Calculated properties

AuGaSe₂O₈ (No. 12) by HLE16 → theoretical direct band gap 1.634 eV
NaPbH (No. 11) by r²SCAN → density ρ 5.618 g/cm³, mean NN distance 2.083 Å, unit-cell parameter a 5.048 Å, lattice constant b 4.703 Å, c-axis length 6.199 Å, conventional unit cell angle β 111.8 °
TaPdGe (No. 186) by r²SCAN → D(E) averaged from about 0.2 eV below to about 0.2 eV above E_F 0.582 states/eV per atom, direction-averaged Drude plasma frequency 2.834 eV, Drude plasma frequency for light polarized in the basal plane 2.172 eV, Drude plasma energy ħω_p along the c axis 3.828 eV, product of resistivity and electron mean free path, averaged over directions 20.31 10⁻¹⁶ Ω m², ab-plane ρ × λ 31.83 10⁻¹⁶ Ω m²
ScRhCuAl (No. 216) by OFR2 → mean atomic volume 14.7 Å3/atom
Pb3GeSi10 (R3m), on the lattice of Sn3GeSi10 by r²SCAN → D(E) averaged from about 0.4 eV below to about 0.4 eV above E_F 0.113 states/eV per atom
In3Ga2Sb3Te3 (Pmm2) by GGA-PBEsol → S-wave velocity of the polycrystalline material 1.665 km s⁻¹, elastic Debye temperature θ_D 171.4 K
LaNi₂P₂ (No. 139), under 5 GPa by r²SCAN → phonon-limited basal-plane resistivity at 300 K 29.61 uOhm cm, phonon resistivity ρ_ph parallel to c at T = 300 K 17.89 uOhm cm, electron-phonon coupling constant λ 0.373, conduction-electron mean free path at 300 K 7.532 nm; vs expt.: LaNi2P2 (I4/mmm) at ambient pressure: resistivity 152 μΩ cm (polycrystal, 300 K, four-probe ac)
PbAl2HfSe6 (R-3) by r²SCAN → mean atomic volume 26.7 Å3/atom